DFT results

crystal	space group	case	functional	result	experimental value
Cs2TiTe3	Cmcm	-	r2SCAN+rVV10	volume 42 Å³ per atom	-
BeAl2SiAs4	I-42m	-	r2SCAN+rVV10	volume 21 Å³ per atom	-
Sr2CaIrO6	P2_1/c	-	DFT-r2SCAN	largest altermagnetic splitting 0.10 eV; mean altermagnetic splitting 0.016 eV; lead of the best altermagnetic order over the best other 0.2 meV per magnetic atom	-
SnGeS2	Pmn21	-	r2SCAN+rVV10	volume 23 Å³ per atom	-
dicalcium aluminate (Ca2Al2O5)	Pmc2_1	-	DD-r2SCANH	excess of the least direct gap over the band gap by DD-r2SCANH 0.00 eV	-
TeOF2	P4_1	-	r2SCAN+rVV10	volume 15 Å³ per atom	TeOF2 (P21): volume 15.07 Å³/atom (diffraction)
lithium calcium silicate (Li2CaSiO4)	I-42m	-	DFT-PBE	theoretical least direct gap 5.73 eV	-
SrCo2PtO6	P312	-	r2SCAN+U	net moment 0.0 μB per atom	-
Y2Pt3Ge5	Ibam	-	DFT-r2SCAN	net moment 0.0 μB per atom	-
RhPd4Pt3	R-3m	-	DFT-PBE	net moment 0.0 μB per atom	-
NaIr(SO4)2	C2/m	-	DFT-r2SCAN	energy of formation -1.4 eV per atom	-
ReFeP	P-62m	no spin	DFT-r2SCAN	energy of formation -0.2 eV per atom	-
Ba2GdBiO6	P21/c	-	DFT-PBE	density 7.39 g/cm³; energy above competing phases -76 meV/atom; cohesive energy 5.26 eV/atom	-
V2FeB2H	P4/mbm	-	DFT-r2SCAN	theoretical band gap 0.0 eV	-
lithium difluorophosphate (LiPO2F2)	P4_2mc	-	DFT-r2SCAN	energy of formation -2.7 eV per atom	-
AlSeBr	Pnnm	-	HSE06+D3	theoretical band gap 4.0 eV	-